DFT results

Q: What does DFT-PBE give for hexagonal MnFeAs (P-62m, hexagonal)?
A: The V/N is 13.0 Å3/atom.
When it is measured, the volume is 13.38 Å³/atom (diffraction).

Q: What does DFT (r2SCAN) give for PdAlS2 (P21/m)?
A: The V/N is 18.6 Å3/atom.

Q: What does DFT-PBE give for tetragonal Ta5ZnB2 (I4/mcm, tetragonal)?
A: The V/N is 14.4 Å3/atom.

Q: What does DFT (r2SCAN) give for hexagonal LaPtCd (P-62m, hexagonal)?
A: The V/N is 23.8 Å3/atom.

Task: estimate the DFT-PBE result for orthorhombic BaU3Te5 (Cmcm, orthorhombic).
Answer: V/N 34.1 Å3/atom

Task: estimate the DFT (r2SCAN) result for orthorhombic TaNSe (Pmmn, orthorhombic).
Answer: V/N 19.4 Å3/atom

Q: What does r²SCAN+rVV10 give for Sr4CrSe5 (P21/m)?
A: The V/N is 28.9 Å3/atom.

Q: What does DFT-PBE give for monoclinic Ba(BrO3)2 (C2/c, monoclinic)?
A: The V/N is 19.4 Å3/atom.
As measured, it has a volume of 17.99 Å³/atom (diffraction).

Q: What does r²SCAN+rVV10 give for Eu(OH)2 (P-3m1)?
A: The V/N is 12.2 Å3/atom.

Q: What does r²SCAN+rVV10 give for tetragonal Li5Nd3C2 (P4/mmm, tetragonal)?
A: The V/N is 23.4 Å3/atom.

Q: What does DFT (r2SCAN) give for orthorhombic LuOs2B2 (Fdd2, orthorhombic) (without spin polarization)?
A: The V/N is 14.1 Å3/atom.

Q: What does DFT (r2SCAN) give for orthorhombic ZrCrB4 (Cmmm, orthorhombic)?
A: The V/N is 9.1 Å3/atom.